Computed values

Task: estimate the r²SCAN result for the (100) surface of AgCu2Al2 (P4/mbm) (3.6 Å film).
Answer: work function 4.08 eV

Task: estimate the r²SCAN result for Pt2NiCu3 (C2/m).
Answer: volume 12.7 Å³/atom

Task: estimate the WC result for B1 uranium arsenide.
Answer: density of states within about 0.4 eV of the Fermi level 2.793 states/eV per atom, spin polarisation near the Fermi level 70.70 % and largest spin moment on one atom 1.910 μB
Experimentally, UAs (Fm-3m) has an ordered moment of 2.2 μB (for U).

Task: estimate the r²SCAN result for a neutral Al(In) center in ordered In0.5Al0.5N (P3m1) (supercell size: 36 atoms, reference: pure elements).
Answer: formation energy -3.41 eV

Task: estimate the GW (G0W0 from r²SCAN) result for Al4PAs2Sb (I-4).
Answer: calculated band gap 1.80 eV

Q: What does r²SCAN+D3(BJ) give for a neutral H vacancy in Li2HOCl (P4mm) (40-atom cell)?
A: The mean outward shift of the defect site's first shell of neighbours is 0.115 Å and the largest shift of a host atom is 0.120 Å.

Q: What does PET-OMat-S (machine-learned potential) give for ZrB12 (Fm-3m)?
A: The formation energy is -0.21 eV/atom.

Q: What does GGA-PBEsol give for a neutral Al-on-Si antisite in Ca4Al3Si (Pmm2) (32-atom cell, from the pure elements)?
A: The formation energy is 0.82 eV.

Q: What does LDA give for the Mg2Pt(101) surface (I4/mcm) (6.3 Å slab)?
A: The calculated band gap is 0.00 eV.

Task: estimate the GGA-PBEsol result for a neutral K(i) center in KNaTiF6 (P312) (27-site supercell).
Answer: net spin moment of the cell 1 μB and largest spin moment on one atom 0.260 μB

Task: estimate the HSE06 result for Ni2AuIn2 (P4/mbm) (remark: doubtful: it includes the strain energy of another functional's geometry).
Answer: formation energy -0.18 eV/atom

Q: What does GGA-PBEsol give for the CuSbS(010) surface (Pnma) (5.9 Å slab)?
A: The surface energy is 0.37 J/m2.

Task: estimate the GGA-PBEsol result for the SnGe4S4Te(11-20) surface (R3m) (5.8 Å slab).
Answer: electron affinity 4.18 eV

Q: What does r²SCAN give for a Fe(Co) center in L21 NbCo2Al (1 out of 16) (remark: doubtful)?
A: The substitution energy is 0.63 eV.

Task: estimate the HISS result for a neutral Va(Sb) center (5-fold site) in LaIrRhSb2 (P4/nmm) (30-site supercell).
Answer: density of states within about 0.4 eV of the Fermi level 0.475 states/eV per atom

Task: estimate the r²SCAN result for La4N2Se3 (C2/c).
Answer: lattice constant a 13.39 Å, lattice constant b 10.38 Å, lattice constant c 6.624 Å and β of the conventional cell 90.15 °

Q: What does GGA-PBEsol give for Zr5Ni3 (P-4m2)?
A: The density of states within about 0.4 eV of the Fermi level is 0.997 states/eV per atom.

Task: estimate the r²SCAN result for a neutral Va(N) center in Mg3MnN3 (P-3) (42-site supercell).
Answer: net spin moment of the cell 1 μB and largest spin moment on one atom 3.224 μB

Q: What does GGA-PBEsol give for the Ti2Si(11-20) surface (P63/mmc) (8.8 Å slab)?
A: The calculated band gap is 0.00 eV.

Task: estimate the r²SCAN result for Sc6AlGaO2 (Fmmm).
Answer: calculated band gap 0.00 eV

Q: What does GGA-PBEsol give for a Be(Sn) center in cadmium stannate (Cd2SnO4) (Pbam) (1 out of 4) (remark: doubtful)?
A: The substitution energy is 3.29 eV.

Q: What does revPBE0 give for a neutral Te(Pb) center (next to 3 S and 3 Te) in Pb4CdSTe4 (C2/m) (30-site supercell)?
A: The calculated widest gap near the Fermi level is 1.318 eV and the calculated gap between filled and empty levels is 1.318 eV.

Q: What does HSE06 give for a neutral Va(Si) center (site 6 of 6) in ordered Sn0.3Ge0.1Si0.6 (Cm) (30-site supercell)?
A: The calculated gap between filled and empty levels is 0.000 eV.

Task: estimate the GGA-PBEsol result for the Mn3Ga(10-10) surface (P63/mmc) (4.4 Å slab) (remark: not the ground state; doubtful).
Answer: surface energy 1.61 J/m2

Q: What does LDA give for the Ti2SnO6(10-11) surface (P-31m) (12.4 Å slab) (remark: doubtful: it includes the strain energy of another functional's geometry)?
A: The surface energy is 1.10 J/m2.

Task: estimate the r²SCAN result for the hexagonal dichromium nitride(10-10) surface (4.1 Å slab).
Answer: density of states within about 0.2 eV of the Fermi level 1.172 states/eV per atom

Task: estimate the r²SCAN result for CaH2PbO2Br2 (Cm).
Answer: shortest distance between two atoms 0.966 Å

Q: What does DD-RSH-CAM give for a neutral S vacancy in RbAuCdS2 (Pcca) (40-atom cell)?
A: The calculated widest gap near the Fermi level is 3.442 eV and the calculated gap between filled and empty levels is 3.442 eV.
Experimentally, undoped RbAuCdS2 (orthorhombic) has a band gap of 2.81 eV.

Q: What does HSE06 give for Te substituting for Ge in alpha-PbO2-type GeO2 (Pbcn) (1 in 8)?
A: The calculated widest gap near the Fermi level is 2.418 eV and the calculated gap between filled and empty levels is 2.418 eV.
When undoped GeO2 (rutile, P42/mnm) is measured, the band gap is 4.68 eV (10 K, optical absorption).

Task: estimate the HSE06 result for the KIBr2(10-10) surface (R-3m) (9.1 Å slab).
Answer: electron affinity 3.92 eV

Q: What does HSE06 give for Pb4Sn2S3Te3 (P3m1)?
A: The calculated widest gap near the Fermi level is 0.477 eV and the calculated gap between filled and empty levels is 0.477 eV.

Task: estimate the DSH result for La6IrO12 (R-3).
Answer: calculated gap between filled and empty levels 3.077 eV and largest spin moment on one atom 1.633 μB